Computed values

According to revPBE+D3(BJ), CO2-V has a mean atomic volume of 8 Å3/atom. Experiment gives CO2 (Pa-3) a volume of 14.82 Å³/atom (150 K, diffraction). At the HSE06@PBE level, tetragonal LiH2N (space group P-42_1m) shows a theoretical bandgap energy of 5.4 eV. At the vdW-DF-C09 level, trigonal InBN2 (space group P3m1) shows an elastic stiffness coefficient c11 of 125.1 GPa, an elastic stiffness coefficient c12 of 235.4 GPa, an elastic stiffness coefficient c13 of 102.7 GPa, an elastic stiffness coefficient c33 of 530.6 GPa and an elastic stiffness coefficient c44 of 53.42 GPa. At the HSE06@PBE level, Ga3AlP4 (space group P3m1) (+1% uniaxial strain along [0001]) shows a theoretical lowest direct bandgap of 2.401 eV. At the MACE-MPA-0 (machine-learned potential) level, tetragonal ZrTi3TaN5 (space group I4mm) (remark: without LO-TO splitting) shows a highest Γ-point phonon frequency of 588 cm-1. According to DFT (PBE), rhombohedral TiHfCN (space group R3m) (uniaxial strain ε = -1.5% along [0001]) has a D(E) averaged from about 0.2 eV below to about 0.2 eV above EF of 0.303 states/eV per atom, an average band velocity magnitude at EF of 6.469 10⁵ m/s, an energy difference ΔE with respect to the unstrained lattice of 3.305 meV/atom and a uniaxial stress σ (positive in tension) of -6.498 GPa. According to WC, cubic LiInPtSn (space group F-43m) has an enthalpy of formation of -0.5 eV/atom. At the DFT (PBE) level, Cr2AlC MAX phase shows a mass density of 5.350 g cm⁻³, an avg. NN distance rNN of 2.136 Å, a length of lattice vector a of 2.842 Å, a c-axis length of 12.69 Å and a ⟨d⟩ from the Cr site to its 3 NNs of 1.959 Å. As measured, Cr2AlC (P63/mmc) has a density of 5.17 g/cm³ (polycrystal, dense hot-pressed sample) and a = 2.86, c = 12.82 Å (H phase). According to DFT (r2SCAN), Ru2Rh (space group Cmcm) (-2.4% uniaxial strain along [100]) has a mean atomic volume of 13 Å3/atom. According to PET-OMat-S (machine-learned potential), trigonal ordered Ta0.375Nb0.625N (space group P3m1) has a lowest optical phonon frequency at Γ (imaginary shown as negative) of 58.22 cm-1. At the DFT (PBEsol) level, tetragonal KBiHf2O6 (space group P4/mmm) shows a mean atomic volume of 14 Å3/atom. At the DFT (r2SCAN) level, tetragonal Cs2Tl2BrCl5 (space group I4mm) (uniaxial strain ε = -3.6% along [100]) shows a theoretical lowest direct bandgap of 1.503 eV. According to DFT (LDA), monoclinic ordered PtS0.5Se1.5 (space group Cm) has a mean atomic volume of 19 Å3/atom. According to DFT (r2SCAN), half-Heusler MgCuSb (+1.5% (001) biaxial strain) has a D(E) averaged from about 0.2 eV below to about 0.2 eV above EF of 0.100 states/eV per atom. At the MACE-MPA-0 (machine-learned potential) level, TaSbO5 (space group Pm) (remark: doubtful) shows a Hill-averaged shear modulus GH of 78.63 GPa, a Young's modulus (Voigt–Reuss–Hill average) of 206.3 GPa, a νH of 0.312, a longitudinal sound speed in the polycrystalline material of 6.714 km/s, a vt (polycrystal) of 3.511 km/s and a ΘD (elastic) of 482.5 K. At the GFN1-xTB (tight binding) level, rhombohedral ordered AlP0.5As0.5 (space group R3m) (+0.5% (0001) biaxial strain) shows a mean atomic volume of 22 Å3/atom.